DFT results

Crystal  Space group  Theory  Volume per atom [Å^3/atom]  lab value
cubic AlSb  Pa-3  AM05  27  AlSb (F-43m): volume = 28.86 Å³/atom (diffraction)